Simulation summary

The (0 0 1) surface plane of orthorhombic Cs2O (Pnnm, No. 58) (4.2 Å film) was studied in HSEsol, where its IP equals 1.99 eV.

Co substituting for Cu in MoSi2-type Hf2Cu (I4/mmm) (under -0.8% of biaxial strain in the (001) plane, 1 in 9) was studied in DFT (PBEsol), where its substitutional energy equals -0.26 eV.

Within r2SCAN+rVV10, an isolated sheet of rhombohedral GeBiSbTe4 (R3m, No. 160) (1 layer) (remark: doubtful) is found to have an electron affinity (EA) of 4.21 eV.

Measurements on SnSb2Te4 (R-3m) find a formation enthalpy of -143.6 kJ/mol (298 K, EMF measurements). Within LAK, rhombohedral SnSb2Te4 (R-3m, No. 166) (remark: doubtful: it includes the strain energy of another functional's geometry) is found to have a heat of formation of -0.06 eV atom⁻¹.

Within PET-OMAD-S (machine-learned potential), TiMoAl4 (C2/m) is found to have a Hill shear modulus of 79.16 GPa and an E_Hill of 195.6 GPa.

Within rigid-ion Morse (force field), rhombohedral MnNi3Ti2O8 (R-3m, No. 166) is found to have a volume per atom of 10.8 Å³/atom.

In the lab, bulk Ba2YNbO6 (Fm-3m) shows a band gap of 3.8 eV (powder, diffuse reflectance). The (1 1 0) surface plane of cubic Ba2YNbO6 (Fm-3m, No. 225) (8.9 Å film) was studied in HSE06@PBE, where its calculated band-gap energy equals 3.79 eV.

As measured, bulk HfO2 (monoclinic, P21/c) has a smallest direct gap of 5.61 eV (powder, 300 K, diffuse reflectance). The (0 0 1) surface plane of rutile HfO2 (8.0 Å film) was studied in HSE06@PBE, where its calculated minimum vertical band gap equals 4.812 eV.

In experiments on MnSi (P213), the net moment is 0.2 μB/atom (at 5 K, from the saturated magnetisation, on a single crystal). Within DFT (PBEsol), B20 MnSi is found to have a net magnetization of 0.45 μB per atom.

The (1 0 0) surface plane of orthorhombic SrCu2O3 (Cmmm, No. 65) (5.9 Å film) was studied in WC (remark: doubtful: it includes the strain energy of another functional's geometry), where its surface energy γ equals 1.07 J m⁻².

The (1 1 0) surface plane of cubic Ba2AgSb (Fm-3m, No. 225) (8.7 Å film) was studied in DFT (PBEsol), where its IP equals 2.92 eV.

A neutral Ge vacancy (V_{Ge}) in monoclinic GeSi2 (C2/m, No. 12) (36-atom cell) was studied in DFT (PBE), where its mean outward displacement of first-shell atoms from the defect site equals -0.157 Å and its max. displacement of host atoms equals 0.180 Å.

Measurements on undoped ZnF2 (P42/mnm) find a band gap of 7.0 eV. Within r2SCAN meta-GGA, a Cu dopant on a Zn site (Cu_{Zn}) in orthorhombic ZnF2 (Pbcn, No. 60) (12.5% Cu) is found to have a calculated largest energy gap near the Fermi level of 1.729 eV and a calculated energy of the lowest unoccupied state relative to the highest occupied state of 1.049 eV.

An isolated sheet of Si6As5P was studied in r2SCAN+D3(BJ) (remark: doubtful: it includes the strain energy of another functional's geometry), where its enthalpy of mixing from the two-dimensional end members SiP and SiAs of the same structure type equals 3.459 meV per atom.

The (110) surface of antifluorite Li2S (Fm-3m) (8.1 Å film) was studied in rSCAN, where its surface energy γ equals 0.57 J m⁻².

trigonal MnHgSeTe (P3m1, No. 156) was studied in rev-vdW-DF2 (remark: not the ground state; doubtful: it includes the strain energy of another functional's geometry), where its heat of formation equals -0.05 eV atom⁻¹.